First-principles data

Task: estimate the GGA-PBEsol result for FeTi2Ga2 (P4/mbm) (+3% equibiaxial strain in (001)).
Answer: unit cell dimension a 6.544 Å, lattice constant c 3.499 Å, crystallographic density Dx 6.451 g/cc, average distance from each atom to its closest neighbor 2.517 Å, shortest Ga–neighbor distance in the first coordination shell 2.506 Å and maximum distance from Ga to its first-shell neighbors 2.662 Å

Task: estimate the rVV10 result for C9H9ClO3 (P2_1).
Answer: directionally averaged hole effective mass (harmonic mean) 2.615 mₑ

Task: estimate the PBEsol+DMFT result for VSn3Se8 (P-3m1).
Answer: largest screened d-shell local moment in the paramagnetic phase 1.460 Bohr magnetons, largest equal-time local magnetic moment of any d shell 2.161 Bohr magnetons and quasiparticle mass enhancement 2.439

Task: estimate the rVV10 result for MoVS2Se2 (P-6m2).
Answer: volume 20 Å³/atom

Task: estimate the r²SCAN result for calcite-type ytterbium borate.
Answer: strong-absorption onset (α = 10 μm⁻¹) 7.173 eV, power reflection coefficient at 589 nm 8.086 %, RI at 589 nm 1.795, extinction coefficient at 589 nm 0.000, RI at 193 nm 2.161 and extinction coefficient at 193 nm 0.013
As measured, YbBO3 (phase not stated) has a refractive index of 1.822 (at 589 nm, greatest principal value).

Task: estimate the AM05 result for Au2CuBi (P4/mmm).
Answer: D(E) averaged from about 0.2 eV below to about 0.2 eV above EF 0.298 states/eV per atom and average vF 8.354 10⁵ m/s

Task: estimate the r²SCAN result for PX-phase lead titanate (under 15 GPa).
Answer: directionally averaged hole effective mass (harmonic mean) 0.858 mₑ

Task: estimate the r²SCAN result for Fe2P-type Pd2Ge.
Answer: D(E) averaged from about 0.2 eV below to about 0.2 eV above EF 0.216 states/eV per atom

Task: estimate the r²SCAN result for Au2SnBi (P-3m1).
Answer: volume 24 Å³/atom

Task: estimate the SevenNet-0 (machine-learned potential) result for VNiSb (P6_3/mmc).
Answer: bulk modulus 126 GPa

Task: estimate the DFT-LDA result for molybdenum mononitride (P6_3/mmc) (+2.4% uniaxial deformation along [1-100]).
Answer: calculated band gap Eg 0.0 eV
In the lab, unstrained MoN (P63mc) shows a band gap of 0 eV (a metal, no gap).

Task: estimate the DFT-LDA result for Mg3WN4 (C2/m) (+1% biaxial strain in the (001) plane).
Answer: calculated band gap Eg 2.0 eV

Task: estimate the DFT-LDA result for Pt2CuAl (P4/mmm).
Answer: D(E) averaged from about 0.2 eV below to about 0.2 eV above EF 0.181 states/eV per atom and average vF 6.185 10⁵ m/s

Q: What does r2SCAN+rVV10 give for MnIrO4 (P2/m) (remark: doubtful)?
A: The net magnetization is 0.3 μB per atom.

Q: What does PET-OMAD-S (machine-learned potential) give for NbO (Pm-3m)?
A: The volume is 12 Å³/atom.
Experimentally, NbO (Pm-3m) has a volume of 12.44 Å³/atom (diffraction).

Task: estimate the r²SCAN result for Ca2Pb3O8 (C2/m).
Answer: effective mass of electrons 0.36 mₑ

Q: What does optB88-vdW give for Sb2O2Se (Immm) (at 1.5 GPa)?
A: The D(E) averaged from about 0.2 eV below to about 0.2 eV above EF is 0.070 states/eV per atom.

Q: What does MACE-MPA-0 (machine-learned potential) give for NiAgPt (Imma) (under 4.5 GPa)?
A: The volume is 15 Å³/atom.

Q: What does MACE-MPA-0 (machine-learned potential) give for Mg3Sn2Se2Te3 (C2/m)?
A: The volume is 27 Å³/atom.

Task: estimate the r²SCAN result for YAlO2S (P4mm).
Answer: median photon energy of the optical transitions 8.405 eV

Q: What does MACE-MPA-0 (machine-learned potential) give for Ba2BiPO2Te3 (Cm)?
A: The formation energy is -1.4 eV atom⁻¹.

Q: What does HSE give for AgAuGa2Te8 (P-1) (remark: doubtful: it relaxed to a cell whose proportions differ from the given one's by over 8%)?
A: The volume is 30 Å³/atom.

Q: What does GGA-PBEsol give for La2Cu2AlInGa4 (Pmm2) (using the La2Au2AlInGa4 cell parameters)?
A: The elastic-constant Debye temperature TD is 299.0 K.

Task: estimate the revM06 result for copper zinc germanium sulfide (Aem2) (remark: doubtful: it includes the strain energy of another functional's geometry).
Answer: energy difference ΔE with respect to the I-4 ordered configuration 10.20 meV per atom

Q: What does PET-OMat-S (machine-learned potential) give for CrAu3 (Pm-3m) ((001) plane strained biaxially by +2%, remaining dimensions unchanged)?
A: The strain energy per atom is 10.48 meV per atom and the average in-plane stress (σxx + σyy)/2 (tensile > 0) is 4.533 GPa.

Task: estimate the Stillinger-Weber (force field) result for HgZnSSe (P6_3mc) (remark: without LO-TO splitting).
Answer: highest-frequency Γ mode without LO–TO splitting 409 cm-1

Task: estimate the DFT-LDA result for Ba2CdO3 (Pnma).
Answer: calculated band gap Eg 1.8 eV

Q: What does GAM give for FrAg2CuS2 (C2/m)?
A: The lowest zone-center optical phonon frequency (negative if imaginary) is 32.63 cm-1.

Task: estimate the GGA-PBEsol result for BaSr3Cd4Bi4S2 (Amm2).
Answer: volume 31 Å³/atom

Q: What does GGA-PBEsol give for BaIrPb (P4/nmm) (under 2 GPa)?
A: The power reflection coefficient at 589 nm is 48.78 %, the RI at 589 nm is 2.715, the extinction coefficient at 589 nm is 2.720, the RI at 193 nm is 1.357 and the extinction coefficient at 193 nm is 2.077.

Task: estimate the HSE12s result for MgMoF6 (P-31c) ((0001) plane strained biaxially by +1.6%, remaining dimensions unchanged).
Answer: maximum local spin moment 1.318 Bohr magnetons

Q: What does MACE-MPA-0 (machine-learned potential) give for Ca3Au2Hg2Sb4 (P-3m1)?
A: The polycrystalline shear modulus in the Voigt-Reuss-Hill approximation is 7.57 GPa, the E_VRH is 21.44 GPa, the elastic stiffness coefficient c11 is 82.89 GPa, the elastic stiffness coefficient c12 is 46.79 GPa, the elastic stiffness coefficient c13 is 22.79 GPa and the elastic stiffness coefficient c33 is 52.41 GPa.